First-principles data

* Zr$_{6}$Si$_{2}$P (space group P$\bar{6}$2m): DFT-HSE06 theoretical E$_{g}$ 0.00 eV
* stannite Cu$_{2}$HgGeS$_{4}$ (space group I$\bar{4}$2m), under uniaxial strain of -2.25% in the [110] direction: PBE0 theoretical E$_{g}$ 1.92 eV [observed: unstrained Cu2HgGeS4 (high-temperature orthorhombic, Pmn21): band gap = 1.6 eV]
* LaYGa2 (space group Amm2): DFT-PBEsol theoretical E$_{g}$ 0.00 eV
* GaAl$_{2}$Sb$_{3}$ (space group P3m1): DFT-HSE06 theoretical E$_{g}$ 1.20 eV
* SrLu$_{2}$O$_{4}$ (space group Cmcm): HSEsol+SOC theoretical E$_{g}$ 4.57 eV
* Ti$_{3}$CuN$_{2}$ (space group P6$_{3}$/mmc), using the Ti$_{3}$ZnN$_{2}$ cell parameters: HISS theoretical E$_{g}$ 0.00 eV
* CdTi (space group P$\bar{6}$m2), using the MgTi cell parameters: DFT-HSE06 theoretical E$_{g}$ 0.00 eV
* LiScAlBiO6 (space group R3), -3% uniaxial strain along [1-100]: DD-r²SCANH theoretical E$_{g}$ 3.56 eV
* SnPtS2Se2 (space group P-3m1), -1% biaxial strain in the (0001) plane: HSE06+D3(BJ) theoretical E$_{g}$ 0.70 eV
* Sc$_{2}$PdSi$_{2}$ (space group P4/mbm): WC theoretical E$_{g}$ 0.00 eV
* Ca$_{3}$CdRu$_{2}$Zn$_{6}$ (space group R3m): DFT-r2SCAN theoretical E$_{g}$ 0.00 eV
* HfTiPd2W2 (space group Imm2): HSE12s theoretical E$_{g}$ 0.00 eV
* MoSiC$_{2}$ (space group P3m1): r²SCAN+SOC theoretical E$_{g}$ 0.00 eV
* BaB2GeO6 (space group R-3): DFT-PBEsol theoretical E$_{g}$ 4.25 eV
* Sc$_{2}$CoIn (space group P4/mmm), (100)-plane biaxial strain: -1.5%: HISS theoretical E$_{g}$ 0.00 eV
* B1 ZrN, (110)-plane biaxial strain: -0.8%: DFT-r2SCAN theoretical E$_{g}$ 0.00 eV [observed: unstrained ZrN (Fm-3m): band gap = 0 eV (a metal, no gap)]
* Al2PSb (space group P-4m2), -1% biaxial strain in the (110) plane: B3LYP theoretical E$_{g}$ 1.86 eV
* Sc$_{2}$S$_{3}$ (space group P$\bar{3}$m1): DD-r²SCANH theoretical E$_{g}$ 2.79 eV [observed: Sc2S3 (Fddd): band gap = 2.53 eV (powder, diffuse reflection spectroscopy)]
* CsBrF2 (space group R-3m), -1.5% biaxial strain in the (0001) plane: RS-DDH theoretical E$_{g}$ 6.71 eV
* Sc$_{3}$Co$_{6}$Cd$_{2}$In (space group C2/m): PBEsol+DMFT theoretical E$_{g}$ 0.00 eV
* CaCd2ZnSe4 (space group R3m), at 4 GPa: GW (G0W0 from r²SCAN) theoretical E$_{g}$ 2.05 eV
* YGe3 (space group Cmcm), +2.4% biaxial strain in the (010) plane: r²SCAN-L theoretical E$_{g}$ 0.00 eV
* WPtS$_{3}$Te (space group P3m1): SCAN theoretical E$_{g}$ 0.00 eV
* B$_{2}$PAs (space group I$\bar{4}$2d): DFT-HSE06 theoretical E$_{g}$ 1.88 eV